Simulation summary

ordered AlP0.75As0.25 (P-4m2), Ge dopant on a P site (site 2 of 2), biaxial ε_∥ = +1.5% on (001), doping level 1/12 by PBE -> lattice parameter along the a axis 3.993 Å, c lattice constant 11.11 Å, mean dopant-site bond length (CN = 4) 2.501 Å, change in cell volume per atom 1.256 %
Si2Zr, (110)-oriented slab, roughly 7 angstroms thick by PBEsol -> lattice parameter along the a axis 3.661 Å, unit-cell edge length b 7.513 Å, average nearest-neighbor distance ⟨d_NN⟩ 2.512 Å, vertical height h between the lowest and highest atoms 6.027 Å
Ge2O6Sn (C2) by r2SCAN -> lattice parameter along the a axis 9.161 Å, unit-cell edge length b 4.939 Å, c lattice constant 5.852 Å
AsBIn2P2 (I-4m2) by r2SCAN -> lattice parameter along the a axis 3.815 Å, c lattice constant 17.46 Å
RbCd4As3 (C2/m) by PBEsol -> lattice parameter along the a axis 7.747 Å, unit-cell edge length b 4.475 Å, c lattice constant 12.50 Å, D_calc 5.953 g/cm3, average nearest-neighbor distance ⟨d_NN⟩ 2.775 Å, average distance from Rb to its 12 nearest neighbors 3.712 Å
chalcopyrite As2BeSn, Ge dopant on a Sn site, 1 out of 8 by r2SCAN -> lattice parameter along the a axis 5.593 Å, c lattice constant 11.22 Å, mean dopant-site bond length (CN = 4) 2.477 Å, change in cell volume per atom -1.353 %
CHfN2Ti2 (Imm2), Sn dopant on a Ti site (site 1 of 2), 1 out of 10 by PBEsol -> lattice parameter along the a axis 3.104 Å, unit-cell edge length b 4.363 Å, c lattice constant 9.320 Å, mean dopant-site bond length (CN = 6) 2.221 Å, change in cell volume per atom 2.172 %
FeNbO4 (F222), Ni dopant on a Fe site, 1 out of 6 by PBEsol -> lattice parameter along the a axis 5.410 Å, unit-cell edge length b 5.410 Å, c lattice constant 9.850 Å, mean dopant-site bond length (CN = 6) 2.017 Å, change in cell volume per atom -0.859 %
In6SrZr (P4/mmm), Al dopant on an In site (next to 8 In, 2 Sr and 2 Zr), dopant: Al, 4.17% by r2SCAN -> lattice parameter along the a axis 4.610 Å, c lattice constant 9.303 Å, mean dopant-site bond length (CN = 12) 3.225 Å, change in cell volume per atom -0.926 %
GePb3Se3Te (Cm), Cl dopant on a Se site (6-fold site), dopant: Cl, 8.33% by PBE -> lattice parameter along the a axis 8.996 Å, unit-cell edge length b 8.921 Å, c lattice constant 6.179 Å, mean dopant-site bond length (CN = 6) 3.249 Å, change in cell volume per atom 0.185 %
CuGaSSe (I2_12_12_1), Zn dopant on a Ga site, 1 out of 8 by PBE -> lattice parameter along the a axis 5.491 Å, unit-cell edge length b 5.534 Å, c lattice constant 11.06 Å, mean dopant-site bond length (CN = 4) 2.410 Å, change in cell volume per atom -0.263 %
cubic Laves phase Ni2Zr, Ti dopant on a Zr site, dopant: Ti, 25% by PBEsol -> lattice parameter along the a axis 6.812 Å, mean dopant-site bond length (CN = 16) 2.835 Å, change in cell volume per atom -2.599 %
BiVO4 (Pbcn) by PBE -> lattice parameter along the a axis 5.077 Å, unit-cell edge length b 12.09 Å, c lattice constant 5.390 Å [measured: a = 5.06, b = 12.02, c = 5.332 Å (diffraction, on the paper's own axes)]
demicheleite-(Br) (BiBrS), Pb dopant on a Bi site, dopant: Pb, 25% by PBE+D3(BJ) -> lattice parameter along the a axis 8.298 Å, unit-cell edge length b 4.063 Å, c lattice constant 9.507 Å, mean dopant-site bond length (CN = 5) 2.886 Å, change in cell volume per atom -0.089 %
ordered Mg0.5Zn0.5O (P-4m2), Al dopant on a Mg site, 1 out of 8 by PBE -> lattice parameter along the a axis 3.280 Å, c lattice constant 4.558 Å, mean dopant-site bond length (CN = 4) 1.814 Å, change in cell volume per atom 0.071 %
Ge3La2Zn6 (P-62m) by r2SCAN -> lattice parameter along the a axis 7.675 Å, c lattice constant 4.136 Å, D_calc 6.988 g/cm3, average nearest-neighbor distance ⟨d_NN⟩ 2.644 Å, average distance from Ge to its 5 nearest neighbors 2.571 Å [measured: a = 7.709, c = 4.15 Å (diffraction)]